First-principles data

crystal & symmetry & case & functional & remark & result & measured \\
\hline
Ag₃Pt (010) & #12 & 7.1 Å thick & BEEF-vdW & - & DOS within ~0.2 eV of EF 0.273 states/eV per atom & - \\
titanium trisulfide & #11 & Rh_S defect (site 2 of 3), sublattice concentration 1/24 & r²SCAN+D3(BJ) & - & lattice parameter a 4.932 angstrom; b lattice parameter 3.395 angstrom; lattice parameter c 8.649 angstrom; mean distance between the dopant and the closest atom 2.263 angstrom; atomic volume change ΔΩ/Ω0 -2.052 % & - \\
BiPd₅Se₂ & - & In_Bi defect in a sheet, sublattice concentration 1/4 & r²SCAN+SOC & - & DOS within ~0.4 eV of EF 0.551 states/eV per atom & - \\
Cl₄ORuTl & - & Se_Cl defect in a sheet, sublattice concentration 1/16 & PBEsol & doubtful & electron work function 6.35 eV & - \\
In₂MgPdPt₂Zr₃ (010) & #38 & 13.1 Å thick & r²SCAN & - & electron work function 4.09 eV & - \\
ScPt2In & Fm-3m & (110) surface, 9.2 Å film & vdW-DF3-opt1 & - & DOS within ~0.2 eV of EF 0.424 states/eV per atom & - \\
ordered Zr₀.₅Ti₀.₅PdCuIn & #115 & Hf_Zr defect, sublattice concentration 1/4 & r²SCAN & - & substitutional energy 0.20 eV & - \\
Nb₅Ta₄ (100) & #139 & 4.9 Å thick & HSE06 & doubtful & DOS within ~0.2 eV of EF 0.523 states/eV per atom & - \\
In₂O₆SnSr (112̄0) & #148 & 11.1 Å thick & PBEsol & - & E_vac − E_VBM 6.58 eV & - \\
Ag₂CuMg (100) & #119 & 9.8 Å thick & r²SCAN+rVV10 & - & surface energy 1.31 J/m² & - \\
AgPd₂Sn₄ & #166 & As_Sn defect (10-fold site), sublattice concentration 1/16 & MACE-MPA-0 (machine-learned potential) & - & substitutional energy 0.31 eV & - \\
Pt₃S₄Se₄V & - & ultrathin sheet & BLYP & - & computed HOMO-LUMO energy gap ΔEHL 0.143 eV & - \\
InGaAlP3 & Cc & - & GW (G0W0 from PBEsol) & - & computed Eg 2.04 eV & - \\
Al₂C₂V₃W (112̄0) & #156 & 4.4 Å thick & r²SCAN+SOC & doubtful: it includes the strain energy of another functional's geometry & surface energy 2.78 J/m² & - \\
NbNi3 & - & (001) film, about 14 Å thick, with Ta for the outermost Nb & SOGGA & - & electron work function 4.40 eV & - \\
NbPdZr₂ (110) & #123 & 9.5 Å thick & HISS & - & computed Eg 0.00 eV & - \\
Au₅Cu₄Mg & #123 & - & PET-OMat-S (machine-learned potential) & - & C11 123.7 GPa; C12 123.9 GPa; C13 117.2 GPa; C33 130.2 GPa; C44 57.48 GPa & - \\
fergusonite lanthanum niobate & #15 & - & HSE06 & - & computed largest spacing between adjacent energy levels near the Fermi level 5.480 eV; computed HOMO-LUMO energy gap ΔEHL 5.480 eV & optical gap 4.35 eV (from a fit that allows for excitons, at an unstated temperature, by diffuse reflectance, on a powder) \\
CuNiZr₂ (010) & #11 & 6.2 Å thick & PET-OMat-S (machine-learned potential) & - & surface energy 1.75 J/m² & - \\
Zn2TiO4 & P4322 & Fe substituting for Zn (4-fold site), 1 in 8 & SCAN & - & total spin moment per cell 4 μ_B; maximum local spin moment 3.595 μ_B & - \\
Co₃Fe₅Pd₂ & #123 & - & r²SCAN & - & polycrystalline shear wave velocity 3.156 km s⁻¹; θD from the mean sound velocity 453.1 K & - \\
MoRu₆ & - & (001)-cut slab, approximately 12 Å thick, {210} in cubic notation, with nickel replacing the outermost ruthenium & PBEsol & - & computed Eg 0.00 eV & - \\
BeHgS₂ (112̄0) & #160 & 9.3 Å thick & PBEsol & - & computed Eg 1.47 eV & - \\
CuIn₄Ni (101) & #123 & 14.3 Å thick & LDA & - & electron work function 4.31 eV & - \\